Calculated properties

## cubic cobalt diselenide, compare: elements
LDA results
band gap calculated within the local density approximation: 0.00 eV
measured: band gap 0 eV (pyrite, a metal, no gap)

## hexagonal MoRe2Os5C2 (P-6m2), compare: mixture
LDA results
band gap calculated within the local density approximation: 0.00 eV

## cubic CeIr2 (Fd-3m), compare: elements
LDA results
band gap calculated within the local density approximation: 0.00 eV
measured: band gap 0 eV (a metal, no gap)